formula & space group & case & theory & remark & highest optical phonon frequency at Γ [cm⁻¹] & measured \\
\hline
CaPd2As2 & I4/mmm & +1% biaxial strain in the (001) plane & PBEsol & without LO-TO splitting & 246 & - \\
Pb6SnTe7 & R-3 & - & PBE & without LO-TO splitting & 96 & - \\
SnCSi & P3m1 & - & PET-MAD-S 1.6 (machine-learned potential) & without LO-TO splitting & 738 & - \\
beta-Li₃N & - & - & LDA & without LO-TO splitting & 640 & - \\
CdO & Fm-3m & +1.6% uniaxial strain along [110], other dimensions held & PBE & without LO-TO splitting & 235 & unstrained CdO (rocksalt, Fm-3m): highest zone-centre phonon = 262 cm⁻¹ (infrared measurements) \\
Hf₃Si₃N₈ & C2 & - & PET-OMat-S (machine-learned potential) & without LO-TO splitting & 930 & - \\
Cd₃InGaO₆ & R3m & - & SevenNet-l3i5 (machine-learned potential) & without LO-TO splitting & 592 & - \\
WTiGe2 & Pmm2 & - & PBEsol & without LO-TO splitting & 334 & - \\
CdZn₃STe₃ & Pmm2 & - & Stillinger-Weber (force field) & without LO-TO splitting & 407 & - \\
ZrPtS₄ & C2/m & -1.6% uniaxial strain along [001] & rVV10 & without LO-TO splitting & 331 & - \\
HfZr & Pm3̄m & - & PET-OMat-S (machine-learned potential) & without LO-TO splitting & 149 & - \\
InAl₂P₂Sb & P3m1 & - & PBE & without LO-TO splitting & 411 & - \\
CuSe & P4/nmm & +1.6% biaxial strain in the (001) plane & PBE+D3(BJ) & without LO-TO splitting & 237 & unstrained CuSe (hexagonal CuSe, P63/mmc): highest zone-centre phonon = 262 cm⁻¹ (powder, micro-Raman spectroscopy) \\
Be₃HgO₄ & I4̄2m & - & PBE & without LO-TO splitting & 668 & - \\
BaBe₃O₄ & P6̄2c & - & PBE & without LO-TO splitting & 915 & - \\
MoSiC2 & P63mc & - & r2SCAN+D3(BJ) & without LO-TO splitting & 787 & - \\
8H-ZnS & P6₃mc & - & PBEsol & without LO-TO splitting & 339 & ZnS (F-43m): highest zone-centre phonon = 277 cm⁻¹ (Raman scattering at room temperature) \\
SiSn & Pmma & -1.6% biaxial strain in the (001) plane & LDA & without LO-TO splitting & 433 & - \\
GeSi₃ & P3m1 & +1.5% biaxial strain in the (0001) plane & CHGNet 0.3.0 (machine-learned potential) & without LO-TO splitting & 364 & Si0.75Ge0.25 (diamond-type random alloy, Fd-3m): highest zone-centre phonon = 502 cm⁻¹ (film, 300 K, Raman scattering) \\
BeZn₃Hg₃S₇ & R3m & - & PET-OMat-S (machine-learned potential) & without LO-TO splitting & 586 & - \\
wurtzite AlN & P63mc & -0.8% uniaxial strain along [11-20] & PBEsol & without LO-TO splitting & 718 & AlN (F-43m): highest zone-centre phonon = 646 cm⁻¹ (film, infrared spectroscopic ellipsometry) \\
HfTi2VSi4 & Pmmm & - & PET-OMAD-S (machine-learned potential) & without LO-TO splitting & 391 & - \\
C & Fmmm & +4.5% shear strain between [010] and [001] & GFN1-xTB (tight binding) & without LO-TO splitting & 1500 & C (Fmmm): highest zone-centre phonon = 1584 cm⁻¹ (nanostructure, Raman) \\
NaTlSb₂Se₄ & C2/m & +1% uniaxial strain along [001] & PBEsol & without LO-TO splitting & 176 & - \\
SnSi3 & R3m & +1.5% uniaxial strain along [11-20] & PET-OMAD-S (machine-learned potential) & without LO-TO splitting & 451 & - \\
FeSi-type OsSi & P2₁3 & - & optB88-vdW & without LO-TO splitting & 472 & - \\
zinc-blende AlP & - & - & r2SCAN & without LO-TO splitting & 440 & zone-centre TO phonon = 440.5 cm⁻¹ (zincblende, 300 K) \\
VPbO₄ & Cmmm & - & PET-OMat-S (machine-learned potential) & not the ground state; without LO-TO splitting & 682 & - \\
hexagonal Gd₂O₃ & P3̄m1 & - & CHGNet 0.3.0 (machine-learned potential) & without LO-TO splitting & 450 & Gd2O3 (Ia-3): highest zone-centre phonon = 569 cm⁻¹ (powder, Raman) \\
MgZnO₂ & P3m1 & - & r2SCAN & without LO-TO splitting & 541 & - \\
WMoS₂Se₂ & - & nanosheet, +3.2% uniaxial strain along a shortest lattice vector, other dimensions held & GFN1-xTB (tight binding) & without LO-TO splitting & 385 & - \\
Na₆SbBi & P6̄m2 & +0.5% uniaxial strain along [1-100] & PBE & without LO-TO splitting & 185 & - \\